Calculated properties

[WC] 1T-HfSe2 (space group P-3m1), sheet, 4 layers: calculated smallest direct gap = 1.314 eV; vs observed: bulk HfSe2 (1T, P-3m1): smallest direct gap 2.02 eV (reflectivity)
[PBE+D3] ordered Ge0.5Si0.5O2 (space group C2/m): calculated smallest direct gap = 4.379 eV
[r²SCAN+D3(BJ)] delta-gallium selenide, two-dimensional structure, 2-layer-thick film: calculated smallest direct gap = 2.076 eV; vs observed: GaSe (P63mc): band gap 2.3 eV (film, 3 layers, 77 K, scanning tunnelling spectroscopy)
[DFT (PBE)] MgZnTe2 (space group R3m), (11-20) surface, 6.6 Å film: calculated smallest direct gap = 2.253 eV
[HSE06 hybrid DFT] Cd2ZnS2Se (space group Imm2): calculated smallest direct gap = 2.227 eV
[HSE06 hybrid DFT] magnesium aluminum hydride (space group P-3m1), two-dimensional structure, layer number N = 1: calculated smallest direct gap = 6.164 eV
[DFT (PBEsol)] TiSiC2(11-20) slab (space group R3m), 6.3 Å thick layer: calculated smallest direct gap = 0.881 eV
[LAK] cadmium chloride (space group R-3m), two-dimensional structure, 2-layer-thick film: calculated smallest direct gap = 4.692 eV; vs observed: bulk CdCl2 (R-3m): band gap 6.4 eV (single crystal, near-normal-incidence reflectance)
[HSE06 hybrid DFT] alpha-MgH2 (space group P42/mnm), (100) surface, 15.6 Å film: calculated smallest direct gap = 4.683 eV
[HSEsol] zinc-blende Si0.5Ge0.5: calculated smallest direct gap = 2.460 eV
[DFT (PBE)] In3Al2As4Sb(010) slab (space group Cm), 8.5 Å thick layer: calculated smallest direct gap = 1.238 eV
[DFT-LDA] tetragonal tungsten(VI) oxide(100) slab (space group P4/ncc), 13.2 Å thick layer: calculated smallest direct gap = 1.002 eV; vs observed: bulk WO3 (P21/c): smallest direct gap 3.5 eV (direct optical gap, photoelectrochemical)
[DFT-LDA] ordered Sc0.6In0.4N(100) slab (space group C2/m), 9.3 Å thick layer: calculated smallest direct gap = 0.256 eV
[HSE06@PBE] cadmium metastannate, (0001)-oriented film, thickness: approx. 15 Å, indexing: ordered cell, substitution: Zn for outermost Cd: calculated smallest direct gap = 3.219 eV
[r2SCAN meta-GGA] α-lead(II) fluoride(010) slab, 5.8 Å thick layer: calculated smallest direct gap = 4.889 eV; vs observed: bulk PbF2 (cubic, Fm-3m): band gap 5.0 eV
[DFT (PBEsol)] indium arsenide(001) slab (space group Pa-3), 7.4 Å thick layer (remark: doubtful: the cells may differ in a second way, such as a distortion that only some of them made, so their differences needn't come from the stated change): calculated smallest direct gap = 1.112 eV; vs observed: bulk InAs (zinc blende, F-43m): band gap 0.36 eV